First-principles data

Crystal, Space group, Functional, Volume [Å³ per atom], lab value
Fe, Fm-3m, MACE-MPA-0 (machine-learned potential), 10.3, volume = 11.58 Å³/atom (diffraction)
rhombohedral Sb, R-3m, PET-MAD-S 1.6 (machine-learned potential), 31.7, volume = 30.20 Å³/atom (diffraction)
titanium disulphide, "I4̄2d, No. 122", PET-MAD-S 1.6 (machine-learned potential), 26.8, TiS2 (C2/m): volume = 39.12 Å³/atom (diffraction)
Nb₂SeS₃Br₄, "Cm, No. 8", PBE+D3(BJ), 24.1, -